## BaZrF₆ (barium hexafluorozirconate) (space group Fm3̄m), ε_biax = -2.25% in the (110) plane
rSCAN results
theoretical lowest direct bandgap: 7.879 eV

## CsGeO6Br (space group P312), on the lattice of CsGeO6I
vdW-DF3-opt2 results
theoretical electronic band gap: 1.0 eV

## LiCd₂GaS₄ (space group I4̄)
GLLB-SC results
hole effective mass (harmonic mean over directions): 0.582 m_e

## ZrPt2 (space group Immm)
hybrid DFT (HSE06) results
volume per atom: 17 Å3/atom

## Ta7Ir (space group Pm-3)
DFT (PBEsol) results
K0: 235 GPa

## NaTl₂TaSe₄ (space group I4̄2m)
PET-OMat-S (machine-learned potential) results
Hill shear modulus: 4.06 GPa
Hill-averaged Young's modulus: 11.41 GPa
C11: 39.41 GPa
C12: 13.44 GPa
C13: 9.90 GPa
C33: 34.81 GPa

## Y₃Ni₃Mg₂N₂ (space group R3̄m)
DFT (PBEsol) results
remark: doubtful: the cell is unstable against strain in DFT
C11: 83.88 GPa
C12: 100.2 GPa
C13: 69.36 GPa
C33: 190.5 GPa
C44: 7.55 GPa

## CoNiIr (space group P3m1)
DFT (r2SCAN) results
theoretical electronic band gap: 0.0 eV

## Cd3Hg2ZnTe6 (space group Cm)
Stillinger-Weber (force field) results
volume per atom: 33 Å3/atom

## C₂N₂S₃ (space group Pnma)
evGW0@r2SCAN results
theoretical electronic band gap: 5.5 eV

## IrAg₆ (space group I4/mmm)
DFT (PBEsol) results
remark: without LO-TO splitting
maximum zone-center phonon frequency (no LO-TO splitting): 183 cm⁻¹

## Ti₂Si₂CrC₅ (space group P3m1)
DFT (r2SCAN) results
calculated density: 3.753 g cm⁻³
average distance from each atom to its closest neighbor: 1.937 Å
a-axis lattice constant: 3.190 Å
length of lattice vector c: 13.25 Å
mean distance d_avg of the 4 nearest atoms from the Cr site: 1.963 Å

## ScAgZrSe4 (space group Imma)
PBE0 results
theoretical lowest direct bandgap: 1.641 eV

## RbAgSiCl₆ (space group P312)
hybrid DFT (HSE06) results
volume per atom: 30 Å3/atom

## Ge₂Sb₂Se₅ (space group P3m1)
r2SCAN+rVV10 results
volume per atom: 25 Å3/atom

## Zr₅Tl (space group P6̄2m)
DFT (r2SCAN) results
volume per atom: 23 Å3/atom

## ZnNiO₂ (space group Pmmm)
DFT (r2SCAN) results
largest atomic spin magnetic moment: 1.559 Bohr magnetons

## ZrRuSi (space group Pnma)
DFT (PBEsol) results
formation energy per atom: -1.0 eV/atom

## B2 NiMn
DFT (PBEsol) results
net magnetic moment μ: 2.2 Bohr magnetons per atom

## Sc4PtNi2Sn (space group R-3m)
hybrid DFT (HSE06) results
lowest zone-center optical phonon frequency (negative if imaginary): -44.79 cm⁻¹

## C₃H₂₀N₄O₁₀ (space group Fmm2), pressure: 2 GPa
rVV10 results
remark: without LO-TO splitting
maximum zone-center phonon frequency (no LO-TO splitting): 3384 cm⁻¹

## Hf₂CoCu₃Al₂ (space group P3m1), -1.6% [112̄0] uniaxial strain
GAM results
theoretical electronic band gap: 0.0 eV

## Cu₆PbWSe₈ (space group F4̄3m)
DFT (PBEsol) results
volume per atom: 22 Å3/atom

## LaAsO3 (space group R3m), on the lattice of LuAsO3
hybrid DFT (HSE06) results
theoretical electronic band gap: 5.0 eV

## C26H28N4O2 (space group P21/c), at 0.5 GPa
rVV10 results
volume per atom: 9 Å3/atom
expt.: C26H28N4O2 (P21/c) at ambient pressure: volume = 9.32 Å³/atom (243 K, diffraction)

## MnCo2Ni (space group P4/mmm)
PET-OMat-S (machine-learned potential) results
Hill shear modulus: 71.96 GPa
Hill-averaged Young's modulus: 177.7 GPa
C11: 198.9 GPa
C12: 137.7 GPa
C13: 82.21 GPa
C33: 105.1 GPa

## Ti3VS3Se5 (space group P3m1), +3% uniaxial strain along [1-100], other dimensions held
r2SCAN+D3(BJ) results
average DOS within approximately ±0.4 eV of the Fermi level: 0.378 states/eV per atom
near-EF spin polarization: 13.08 %
largest atomic spin magnetic moment: 1.226 Bohr magnetons

## Nb2O5 (space group C2/m), +3.38% shear strain between [100] and [010]
LMBJ results
effective mass of electrons: 0.89 m_e
expt.: unstrained Nb2O5 (phase not stated): electron mass = 3 m_e (density-of-states)

## Mg₂Zn₆SeSTe₆ (space group Cm)
DFT (PBEsol) results
formation energy per atom: -0.6 eV/atom

## Ba₂RuHgN (space group P4/mmm)
GAM results
theoretical electronic band gap: 0.0 eV

## NiAg₃O₆ (space group Cmmm)
hybrid DFT (HSE06) results
remark: doubtful: it includes the strain energy of another functional's geometry
formation energy per atom: 0.2 eV/atom

## Hf3RhMn2Al3 (space group P-62m)
DFT (PBEsol) results
formation energy per atom: -0.5 eV/atom